DFT results

* Hf3PtSe8 (P-3m1): rVV10 theoretical band gap 0.16 eV
* TiSnS2Se2 (C2): HSE06 theoretical band gap 1.50 eV
* Ag2CdGeS4 (I-4): BLYP theoretical band gap 0.82 eV [measured: Ag2CdGeS4 (orthorhombic): band gap 2.32 eV]
* ordered In0.25Ga0.5Al0.25P (Pmm2): HISS theoretical band gap 2.42 eV
* MoCo (Pmma): mBEEF theoretical band gap 0.00 eV
* CuAu-ordered copper gallium telluride: GW (G0W0 from r2SCAN) (remark: doubtful) theoretical band gap 0.45 eV [measured: CuGaTe2 (I-42d): band gap 1.24 eV (at about 300 K)]
* WPO4 (Amm2): r2SCAN theoretical band gap 0.00 eV
* L12 NbRh3, -3% biaxial strain in the (111) plane, other dimensions held: LDA theoretical band gap 0.00 eV
* Ta3MoAs4 (C2): HSE06 theoretical band gap 0.00 eV
* VZrCrRu (P4mm), on the lattice of TaZrCrRu: PBEsol+DMFT theoretical band gap 0.00 eV
* YRu2GeSi (I4mm), +3% biaxial strain in the (001) plane, other dimensions held: HSE06 theoretical band gap 0.00 eV
* ZB gallium arsenide, +2% biaxial strain in the (110) plane, other dimensions held: LDA theoretical band gap 0.00 eV [measured: unstrained GaAs (sphalerite, F-43m): band gap 1.43 eV (at Γ)]
* Ti2Bi (I4/mmm), +3% biaxial strain in the (100) plane: HISS theoretical band gap 0.00 eV
* SrSiN2 (Cmce): MS-PBEl theoretical band gap 2.98 eV [measured: SrSiN2 (P21/c): band gap 4.2 eV (powder, diffuse reflectance)]
* L12 Pd3Cu: r2SCAN theoretical band gap 0.00 eV
* PdNi2Sn4 (R-3m): HSE12 theoretical band gap 0.00 eV
* La2CoSn (R3m), +1.6% biaxial strain in the (11-20) plane: HSE06 theoretical band gap 0.00 eV
* SrO4I2 (Ccce): HSE06+D3 theoretical band gap 2.18 eV
* BaCu2GeS3Se (P1): r2SCAN+D3(BJ) theoretical band gap 0.99 eV
* ordered In0.4Al0.6N (R-3m), -1% uniaxial strain along [11-20]: HSE06 theoretical band gap 3.59 eV
* HfNb2Mo3N6 (P312): HSE06 theoretical band gap 0.00 eV
* Rb3LaF6 (C2/m): HSE06 theoretical band gap 7.81 eV
* half-Heusler YPdSb (F-43m), -2.4% biaxial strain in the (001) plane: B3LYP theoretical band gap 0.83 eV
* Hf2Zr3MoN6 (P-62m): TM theoretical band gap 0.00 eV